DFT results

crystal & symmetry & system & functional & result & lab value \\
\hline
NaAgI6 & P-1 & - & HSE06 hybrid DFT & calculated minimum vertical band gap 0.877 eV & - \\
HfSnPtS6 & P3m1 & - & rev-vdW-DF2 & calculated minimum vertical band gap 1.330 eV & - \\
LiBa4Bi3O12 & Im-3m & - & HSE06 hybrid DFT & calculated minimum vertical band gap 2.062 eV & - \\
4H-SnS2 & - & under 4 GPa & DD-RSH-CAM & calculated minimum vertical band gap 2.365 eV; median energy of optical excitations 6.487 eV & SnS2 (CdI2 type (C6), P-3m1) at ambient pressure: smallest direct gap 2.88 eV (direct transition, optical absorption) \\
PbIn2O4 & Fd-3m & at the lattice parameters of CaIn2O4 & HSEsol & calculated minimum vertical band gap 3.250 eV & - \\
Ru2Ge3 & R-3c & - & HSE06 hybrid DFT & calculated minimum vertical band gap 1.096 eV & Ru2Ge3 (tetragonal (high-temperature), P-4c2): band gap 0.34 eV (high-temperature phase, from resistivity, resistivity vs temperature) \\
Sc2S3 & Fddd & under 1 GPa & DD-r²SCANH & calculated minimum vertical band gap 2.213 eV & Sc2S3 (Fddd) at ambient pressure: band gap 2.53 eV (powder, diffuse reflection spectroscopy) \\
trigonal Ge2Bi2Te5 & - & ε_biax = -2.4% in the (0001) plane & PBE0@PBE & calculated minimum vertical band gap 1.587 eV & - \\
Cu2CdSiTe4 & Ama2 & - & MS1 & calculated minimum vertical band gap 0.540 eV & - \\
CsRb2I3Br6 & C2/m & - & HSE06 hybrid DFT & calculated minimum vertical band gap 3.017 eV & - \\
C4H5BrClN3 & P-1 & - & HSE06+D3 & calculated minimum vertical band gap 3.533 eV & - \\
AgCuAlInSe4 & I-4 & - & HLE16 & calculated minimum vertical band gap 1.033 eV & - \\